{"compound": "K3P", "space_group": "P63/mmc", "system": "+2.4% biaxial strain in the (0001) plane", "method": "r2SCAN meta-GGA", "cell parameter a [Å]": 5.813, "cell length c [Å]": 9.974, "D_calc [g/cm3]": 1.687, "mean distance to the closest neighbouring atom [Å]": 3.304, "shortest bond length from K to its first coordination sphere [Å]": 3.286, "first-shell K bond distance (max.) [Å]": 3.762, "expt.": "unstrained K3P (Na3As type, P63/mmc): a = 5.69, c = 10.05 Å"}
{"compound": "InAl₂P₂Sb", "space_group": "P3m1", "method": "DFT (PBEsol)", "mean atomic volume [Å3/atom]": 24.5}
{"compound": "TiVPd₂Si₄", "space_group": "P4/mmm", "method": "r2SCAN meta-GGA", "mean atomic volume [Å3/atom]": 13.6}
{"compound": "SrLi₂O₂", "space_group": "I4₁/amd", "method": "LDA+U", "Debye characteristic temperature from elastic data [K]": 499.3}
{"compound": "CaMgPtGe₂", "space_group": "I4̄m2", "method": "optB88-vdW", "D(E) averaged from about 0.2 eV below to about 0.2 eV above E_F [states/eV per atom]": 0.323}
{"compound": "La₃ScS₆", "space_group": "P3m1", "method": "DFT (PBEsol)", "mean atomic volume [Å3/atom]": 23.9}
{"compound": "Cu₂AlInSeSTe₂", "space_group": "P1", "method": "PET-MAD-S 1.6+D3(BJ) (machine-learned potential)", "Hill-averaged shear modulus G_H [GPa]": 23.63, "VRH-averaged elastic modulus E [GPa]": 62.72, "highest zone-center phonon frequency of the computed cell [cm^-1]": 385.9, "ΔH_mix relative to Cu₂Al₂SeSTe₂ (C2) and Cu₂In₂SeSTe₂ (C2) [meV per atom]": 3.454, "ν_H": 0.327, "polycrystalline longitudinal sound velocity [km/s]": 4.129}
{"compound": "Sc₃PtO", "space_group": "Pm3̄m", "method": "DFT (PBEsol)", "D(E) averaged from about 0.2 eV below to about 0.2 eV above E_F [states/eV per atom]": 1.160, "Hill-averaged shear modulus G_H [GPa]": 52.12, "VRH-averaged elastic modulus E [GPa]": 139.1, "elastic stiffness constant C11 [GPa]": 211.8, "elastic stiffness constant C12 [GPa]": 104.3, "elastic stiffness constant C44 [GPa]": 51.08}
{"compound": "CaScAu2Ga2", "space_group": "P-3m1", "system": "at 4 GPa", "method": "r2SCAN meta-GGA", "cell parameter a [Å]": 4.431, "cell length c [Å]": 6.755, "D_calc [g/cm3]": 8.941, "mean distance to the closest neighbouring atom [Å]": 2.728, "shortest bond length from Sc to its first coordination sphere [Å]": 2.934, "first-shell Sc bond distance (max.) [Å]": 2.945}
{"compound": "InCl₂I", "space_group": "C2/m", "method": "rVV10", "lowest zone-centre optic mode frequency (negative when imaginary) [cm^-1]": -26.09}
{"compound": "TiTaMo₆", "space_group": "Amm2", "method": "SevenNet-0 (machine-learned potential)", "lowest zone-centre optic mode frequency (negative when imaginary) [cm^-1]": 88.22}
{"compound": "cubic GaN", "method": "DFT (PBEsol)", "mean atomic volume [Å3/atom]": 11.4, "expt.": "GaN (P63mc): volume = 11.52 Å³/atom (diffraction)"}
{"compound": "Te4As3PI4", "space_group": "P3m1", "method": "rVV10", "formation energy per atom [eV per atom]": -0.26}
{"compound": "Ba₃PbTa₂O₉", "space_group": "P3̄m1", "method": "MACE-MPA-0 (machine-learned potential)", "bulk modulus K [GPa]": 110}
{"compound": "Sb₄GaNAs₄", "space_group": "I4̄", "system": "same cell size and shape as In₄GaNAs₄", "method": "r2SCAN meta-GGA", "lowest zone-centre optic mode frequency (negative when imaginary) [cm^-1]": 21.54}
{"compound": "Mg3Sc2Fe", "space_group": "P4/mmm", "method": "DFT (PBEsol)", "formation energy per atom [eV per atom]": -0.11}